Simulation summary

KLuIn2Br6 [R3] | r2SCAN meta-GGA | theoretical smallest direct gap: 3.869 eV
Cu2SiS3 [Cmc21], biaxially strained by -3% in the (001) plane, cell otherwise fixed | mTASK | theoretical smallest direct gap: 2.299 eV [expt.: unstrained Cu2SiS3 (Cc): band gap = 2.56 eV (powder)]
Be2Ge2P3Bi [C2] | HSE06 hybrid DFT | theoretical smallest direct gap: 1.212 eV | hole mass (harmonic mean over directions): 0.208 m_e
In2CdF4 [I4/mmm] | HSE06 hybrid DFT | theoretical smallest direct gap: 1.969 eV
MgHgS2 [Pmn21] | HSE06 hybrid DFT | theoretical smallest direct gap: 2.673 eV
CdSnSiO5 [C2/c], -0.8% strain applied along the [001] axis | HSE06 hybrid DFT | theoretical smallest direct gap: 4.268 eV
BeZn2S3 [Imm2], pressurized to 9 GPa | DFT (PBEsol) | theoretical smallest direct gap: 2.977 eV
ScHOSe [P21/m], same cell size and shape as YHOSe | BLYP | theoretical smallest direct gap: 1.807 eV
Pt2Cl5F3 [Cm] | evGW@r2SCAN | theoretical smallest direct gap: 3.057 eV
Ag2Mg2In2TeSe5 [P1] | r2SCAN meta-GGA | theoretical smallest direct gap: 0.693 eV
Cs2Na2ZrS3Se [P1], same cell size and shape as Cs2Ag2ZrS3Se | DD-r2SCANH | theoretical smallest direct gap: 4.803 eV
KBiSSe [R3m] | evGW@r2SCAN | theoretical smallest direct gap: 2.675 eV
SrAg2Se2 [P-3m1] | HSE06 hybrid DFT | theoretical smallest direct gap: 1.447 eV
alpha-sodium aluminate | CAM-B3LYP | theoretical smallest direct gap: 10.27 eV
AgCuGa2O4 [P-6m2], pressurized to 3 GPa | r2SCAN-L | theoretical smallest direct gap: 1.296 eV
MgZn2Se3 [Pmn21], same cell size and shape as MgZn2S3 | HSE06 hybrid DFT | theoretical smallest direct gap: 3.404 eV